DFT results

With HSE06@PBE, we obtain for trigonal SrCd2P2 (space group P-3m1) a theoretical E_g (direct) of 1.553 eV. When it is measured, the band gap is 1.29 eV (a direct gap, at 298 K, by photoluminescence, on a powder).
Calculations on tetragonal AuInGeSe4 (space group I-4) with MS2 yield a theoretical E_g (direct) of 0.853 eV.
Calculations on Zn8SeS3Te4 (space group C2) with r2SCANh yield a theoretical E_g (direct) of 2.507 eV.
Calculations on monoclinic Sn3PtSSe7 (space group Cm) with mBEEF yield a theoretical E_g (direct) of 0.910 eV.
Calculations on orthorhombic C6H5I2N (space group P212121) with HSEsol+SOC yield a theoretical E_g (direct) of 3.737 eV.
With r2SCAN, we obtain for monoclinic AgAlSe2O8 (space group C2/m) a theoretical E_g (direct) of 2.367 eV.
Calculations on wurtzstannite CZTS with M08-HX yield a theoretical E_g (direct) of 4.276 eV and a median of the optical transition energies of 9.667 eV.
With RS-DDH, we obtain for SeF6 (space group Im-3m) (at 6 GPa) a theoretical E_g (direct) of 10.24 eV.
With MS1, we obtain for orthorhombic C7H13Cl2N (space group P212121) (under 2 GPa) a theoretical E_g (direct) of 5.740 eV.
With TPSSh, we obtain for ZnCd4Se5 (space group I-4) a theoretical E_g (direct) of 1.506 eV.
With HSE06, we obtain for orthorhombic Pb3CdSSe3 (space group Imm2) (uniaxial strain ε = +1% along [100]) a theoretical E_g (direct) of 1.575 eV and a hole effective mass m_h* harmonically averaged over directions of 0.228 m₀.
Calculations on monoclinic AuNCO (space group Pm) (in the AgNCO lattice) with evGW0@r2SCAN yield a theoretical E_g (direct) of 1.147 eV and a median of the optical transition energies of 3.873 eV.
With PBEsol, we obtain for Mg2ZrHfN4 (space group P2/m) a theoretical E_g (direct) of 1.045 eV.
Calculations on rhombohedral RbNa2Au3BiAs (space group R3m) with SCAN yield a theoretical E_g (direct) of 0.506 eV.
With HISS, we obtain for Kr (space group Fm-3m) (at 8 GPa) a theoretical E_g (direct) of 9.900 eV and a hole effective mass m_h* harmonically averaged over directions of 0.914 m₀. As measured, Kr (solid, Fm-3m) at ambient pressure has a band gap of 11.6 eV (single crystal).
With HSE06, we obtain for pyrochlore-type indium disilicate (+2% isotropic strain within the (001) plane) a theoretical E_g (direct) of 3.960 eV, an elastic strain energy of 11.75 meV atom⁻¹ and a mean in-plane stress (negative in compression) of 9.788 GPa.